## GeS2 (P42/mnm, #136), on the lattice of SnS2
DFT (PBEsol) results
theoretical energy band gap: 0.00 eV
observed: unstrained GeS2 (amorphous): optical gap = 3.15 eV

## WMoSi4 (Cmme), +2% biaxial strain in the (010) plane
TPSS results
theoretical energy band gap: 0.00 eV

## SnO2 (Fd-3m, #227)
GW (G0W0@PBE) results
theoretical energy band gap: 3.34 eV
observed: SnO2 (rutile, P42/mnm): band gap = 3.8 eV (powder, UV-vis-NIR diffuse reflectance)

## ordered Ge0.5Si0.5SSe (C2, #5), C2 order with 50% unlike pairs
hybrid DFT (HSE06) results
theoretical energy band gap: 2.43 eV